DFT results

Measurements on bulk C (phase not stated) find a band gap of 5.47 eV (300 K). When the (0001) surface of lonsdaleite (C) (10.4 Å film, hydrogen-capped) is calculated with HSE06@PBE, the calculated bandgap is 3.12 eV.
When rhombohedral BiFeO3 is calculated with BLYP (remark: not the ground state), the calculated bandgap is 0.00 eV.
When In3PSb2 (No. 156) is calculated with PBE+D3, the calculated bandgap is 0.00 eV.
When bulk LaNbO4 (monoclinic fergusonite, C2/c) is measured, the band gap is 4.35 eV (powder, UV-vis diffuse reflectance). When fergusonite LaNbO4(010) surface (No. 15) (11.4 Å film) is calculated with HSE06@PBE, the calculated bandgap is 5.68 eV.
Experimentally, LaRuSi3 (I4mm) has a band gap of 0 eV (a metal, no gap). When LaRuSi3 (No. 107) is calculated with GGA-PBE, the calculated bandgap is 0.00 eV.
When bulk Co (A1, Fm-3m) is measured, the band gap is 0 eV (metallic, no gap). We ran LDA (VWN) on fcc Co(111) surface (22.0 Å film) and found that its calculated bandgap is 0.00 eV.
Experimentally, bulk CaS (Fm-3m) has a band gap of 4.43 eV. We ran GGA-PBE on B1 CaS(110) surface (10.0 Å film) and found that its calculated bandgap is 1.94 eV.
We ran GGA-PBE on Ni2Ge (No. 194) and found that its calculated bandgap is 0.00 eV.
When Cd2Be2S3Te (No. 156) is calculated with GGA-PBEsol, the calculated bandgap is 0.00 eV.
We ran HSE06@PBE on Rb2SrZnF6 (No. 123) and found that its calculated bandgap is 6.91 eV.
We ran GGA-PBEsol on GaAlS3(001) surface (No. 12) (20.3 Å film) and found that its calculated bandgap is 1.23 eV.
When TiGeSi(100) surface (No. 43) (6.2 Å film) is calculated with r²SCAN, the calculated bandgap is 0.00 eV.